Simulation summary

* InAlNSb (P3m1): rSCAN (remark: doubtful) mean Fermi velocity 5.205 10⁵ m/s
* Ni4SnGeO8 (F-43m): PBE+U net moment 0.00 μB/atom
* β-H2CdO2, -2.4% equibiaxial strain in (0001), other strain components zero: PET-OMAD-S+D3(BJ) (machine-learned potential) (remark: without LO-TO splitting) top optical phonon 3637 cm-1; vs measured: unstrained H2CdO2 (P-3m1): highest zone-centre phonon 3607 cm⁻¹ (powder, infrared absorption)
* ordered CdSe0.4Te0.6 (R3m): DFT (PBE) energy of formation -0.51 eV/atom
* InCu7O4 (C2/m), +2.25% biaxial strain in the (001) plane: PBE+D3(BJ) calculated band gap 0.49 eV
* HfNbTe4 (P2/m), keeping the HfVTe4 lattice: DFT (PBE) calculated band gap 0.00 eV
* TaPtS2Se2 (P-3m1), on the lattice of VPtS2Se2: PBE+D3(BJ) mean distance to the nearest neighbour 2.484 Å, mean distance from the Ta site to its 6 nearest neighbours 2.595 Å
* In2ScAlN4 (Pm), +3% equibiaxial strain in (100), other strain components zero: DFT (PBEsol) calculated smallest direct gap 0.852 eV
* Y2PbTiO6 (R32): optB88-vdW mean electron mass 2.32 m_e
* Cd6S3Se2Te (Cm): PET-MAD-S 1.6+D3(BJ) (machine-learned potential) (remark: without LO-TO splitting) top optical phonon 288 cm-1
* cubic potassium hexabromostannate(IV), (001) plane strained biaxially by -0.75%: DFT (PBEsol) calculated band gap 0.98 eV
* InScAl2S6 (Cm): DFT-LDA hole mass (harmonic mean over directions) 1.445 m_e
* Sc2GaAl3N6 (Cm): PET-OMAD-S (machine-learned potential) energy relative to the C2/m order with 57% unlike pairs -18.32 meV/atom
* BiAlO3 (R-3c): PBE0 calculated band gap 4.20 eV
* ordered ZnS0.6Se0.4 (R3m): DFT (PBEsol) volume 20.5 Å³/atom
* Zr4Al2CN (P-3m1): PET-OMAD-S (machine-learned potential) (remark: without LO-TO splitting) top optical phonon 587 cm-1
* PbBiO2Cl (Cmcm), +4.5% shear strain between [010] and [001]: r2SCAN meta-GGA calculated smallest direct gap 2.541 eV; vs measured: PbBiO2Cl (Cmcm): optical gap 2.45 eV (at an unstated temperature, by diffuse reflectance, on a powder)
* Mg3HgSeSTe2 (P3m1): WC mean electron mass 0.10 m_e
* YAlN2 (P3m1): RPBE hole mass (harmonic mean over directions) 1.778 m_e
* YInAl2N4 (C2/m): r2SCAN meta-GGA mean electron mass 0.52 m_e
* SrAl2TiO6 (P4/mmm), keeping the BaAl2TiO6 lattice: DFT (PBEsol) calculated band gap 0.35 eV
* α-ThSi2-type strontium disilicide: r2SCAN meta-GGA bulk modulus 58 GPa; vs measured: SrSi2 (SrSi2 type, P4332): bulk modulus 50.3 GPa
* CsRbAl2BrCl5 (Imm2), keeping the CsRbTl2BrCl5 lattice: HSE06@PBE calculated smallest direct gap 3.446 eV
* iron trigallide (P42/mnm), (001) plane strained biaxially by -1.5%: DFT (PBE) strain normal to the (001) plane 1.500 %
* Hf4S5TeSe2 (Cm): PET-OMat-S (machine-learned potential) lowest optical phonon at the zone centre (negative if imaginary) 45.52 cm⁻¹
* Hf3Se2Te4 (P3m1): DFT-LDA density of states within about 0.2 eV of the Fermi level 0.262 states/eV per atom
* germanium monoselenide, 2D slab: r2SCAN meta-GGA ionization energy 4.68 eV
* ordered W0.5Mo0.5S2, 2D slab: WC calculated band gap 1.71 eV
* ordered Mg0.5Cd0.5Te (P3m1): DFT (PBEsol) elastic constant C33 63.63 GPa, elastic constant C44 10.03 GPa
* hcp Sc (P63/mmc): r2SCAN meta-GGA (remark: without LO-TO splitting) top optical phonon 236 cm-1; vs measured: highest zone-centre phonon 230.5 cm⁻¹ (inelastic neutron scattering)
* AuAg2In (Fm-3m), 6 GPa: SCAN density of states within about 0.2 eV of the Fermi level 0.253 states/eV per atom, mean Fermi velocity 13.98 10⁵ m/s
* ordered Sn0.2Si0.3Ge0.5 (R3m), +0.75% [0001] uniaxial strain: DFT (PBE) energy relative to the unstrained cell 0.545 meV/atom, uniaxial stress, positive in tension 0.947 GPa